In the lab, GeS (orthorhombic layered, Pnma) at ambient pressure shows a band gap of 1.69 eV (80 K, optical absorption). With HSE06+D3(BJ), we obtain for GeS (space group #74) (at 1.5 GPa) a theoretical band gap of 0.8 eV.
Calculations on In2B2N3As (space group #156) with hybrid DFT (HSE06) yield a theoretical band gap of 0.0 eV.
With DFT (LDA), we obtain for TiSn3SSe7 (space group #156) (at 1 GPa) a theoretical band gap of 0.0 eV.
With hybrid DFT (HSE06), we obtain for TiCu2 (space group Cmcm) (+1.5% uniaxial strain along [001]) a theoretical band gap of 0.0 eV.
Calculations on NaFe2BiO6 (space group #146) (spins ferromagnetic) with LAK (remark: doubtful: the gap is so narrow that the bands may be crossed or inverted) yield a theoretical band gap of 0.1 eV.
With hybrid DFT (HSE06), we obtain for Ti3Cu2In3 (space group #189) (+0.8% biaxial strain in the (0001) plane) a theoretical band gap of 0.0 eV.
With HSEsol, we obtain for IrRhNi4Al6 (space group #107) a theoretical band gap of 0.0 eV.
Calculations on TaPd6Sb (space group #123) with TM yield a theoretical band gap of 0.0 eV.
Calculations on CrFeH (space group Pmma) with HISS yield a theoretical band gap of 0.0 eV.
With PBEsol+DMFT, we obtain for LuPdAl (space group #62) a theoretical band gap of 0.0 eV.
With MGGAC, we obtain for RbBrF2 (space group #166) (on the lattice of CsBrF2) a theoretical band gap of 4.2 eV.
With TASK, we obtain for CS14 (space group #166) (at 1.5 GPa) a theoretical band gap of 3.1 eV.